ScZr2Br2Cl5 (space group C2) by HSE06 => theoretical band gap Eg 0.4 eV
CaTl2P2 (space group P63/mmc) by r²SCAN => magnetic moment per atom 0.0 μB/atom
Li5Ge2 (space group R-3m, rhombohedral) by r²SCAN => heat of formation -0.4 eV atom⁻¹
Cs2Pd2CrS4 (space group Cmcm, orthorhombic) by PBE => heat of formation -0.8 eV atom⁻¹
diplatinum silicide (Pt2Si) (space group Fm-3m, cubic) by r²SCAN => magnetic moment per atom 0.0 μB/atom
LiScHf2N4 (space group I-4m2, tetragonal) by r²SCAN => atomic volume 11 Å3/atom
YPdZnSi2 (space group I-4m2, tetragonal) by r²SCAN => density 6.26 g/cm^3, energy of cohesion 4.58 eV atom⁻¹, DOS at the Fermi level 0.191 per eV per atom
BaPbF4 (space group Pmn21, orthorhombic), spin polarisation off by PBE0 => theoretical direct band gap 6.80 eV, density 6.67 g/cm^3
Eu2HfO4 (space group Cmce, orthorhombic) by r²SCAN => heat of formation -3.4 eV atom⁻¹
VSeI (space group P21/m, monoclinic) by r²SCAN+rVV10 => site magnetic moment (max.) 1.86 μ_B, μ0M 0.29 T
sodium bismuth titanate (NaBiTi2O6) (space group Cmc21, orthorhombic) by r²SCAN+rVV10 => theoretical band gap Eg 2.7 eV [observed: Bi0.5Na0.5TiO3 (rhombohedral perovskite, R3c): band gap 3.07 eV (powder, UV-vis absorption)]
TlUO3 (space group Fd-3m, cubic) by r²SCAN => density 8.85 g/cm^3, signed distance to the hull of all other phases (positive above) 14 meV atom⁻¹, energy of cohesion 5.97 eV atom⁻¹, DOS at the Fermi level 0.24 per eV per atom
BaRh2SnGe (space group P4/nmm, tetragonal) by r²SCAN => density 7.76 g/cm^3, signed distance to the hull of all other phases (positive above) 22 meV atom⁻¹, energy of cohesion 4.73 eV atom⁻¹, DOS at the Fermi level 0.30 per eV per atom
TlCr4VS8 (space group Cm) by r²SCAN => atomic volume 19 Å3/atom
NaVW2O8 (space group P2, monoclinic) by PBEsol => atomic volume 11 Å3/atom
Rb2MnCl5 (space group P4/mmm, tetragonal) by r²SCAN => theoretical band gap Eg 1.1 eV
Sr2NiMoO6 (space group I4/m) by r²SCAN+U => heat of formation -2.5 eV atom⁻¹ [observed: formation enthalpy -2418 kJ/mol (powder, 298.15 K, drop solution calorimetry)]
Rb3Lu2InO6 (space group C2/m, monoclinic) by HSE06 => atomic volume 16 Å3/atom
NaMoO2 (space group R-3m, rhombohedral) by r²SCAN => site magnetic moment (max.) 0.75 μ_B, μ0M 0.00 T, absolute value of the spin polarization at EF 0.0 %, FM stabilisation energy against the most favourable competing order -29 meV per magnetic atom
PrSCl (space group P21/c, monoclinic) by PBE => atomic volume 28 Å3/atom
Ba2BiTaO6 (space group R-3) by DD-RSH-CAM with spin-orbit coupling => theoretical band gap Eg 3.7 eV [observed: Ba2BiTaO6 (R-3): band gap 3.2 eV (film, 40 nm, optical absorption)]
Re2P (space group Pnma, orthorhombic) by PBE => heat of formation -0.3 eV atom⁻¹
tetraberyllium boride (Be4B) (space group P4/nmm, tetragonal) by PBE => theoretical band gap Eg 0.0 eV
gallium vanadate (GaVO4) (space group I41md, tetragonal) by r²SCAN+rVV10 => density 5.24 g/cm^3, signed distance to the hull of all other phases (positive above) 85 meV atom⁻¹, energy of cohesion 5.52 eV atom⁻¹
GaCrIrO6 (space group P42nm, tetragonal) by r²SCAN => theoretical band gap Eg 0.2 eV
Li3CoO4 (space group Pmn21, orthorhombic) by r²SCAN+U => atomic volume 10 Å3/atom
P2Se2S (space group Cm) by vdW-DF3-opt2 => atomic volume 25 Å3/atom
Sc2Hf5O13 (space group P1, triclinic) by PBEsol, quasi-harmonic to first order => average linear thermal expansion coefficient at 300 K (PBEsol) 9.0 10⁻⁶/K, DFT-PBEsol average linear TEC in the range 300–1000 K 10.3 10⁻⁶/K, average Grüneisen parameter at 300 K (PBEsol) 1.94
LaYN2 (space group R-3m, rhombohedral) by PBE => incompressibility 138 GPa
Sc6BeSbP (space group P-6, hexagonal) by r²SCAN => site magnetic moment (max.) 0.59 μ_B, μ0M 0.38 T, absolute value of the spin polarization at EF 47 %, FM stabilisation energy against the most favourable competing order 24 meV per magnetic atom
NbSiCl8 (space group Immm, orthorhombic) by HSE06 => theoretical direct band gap 2.18 eV
LuCoAl2 (space group Cmcm) by r²SCAN => G 58 GPa, Young's modulus 148 GPa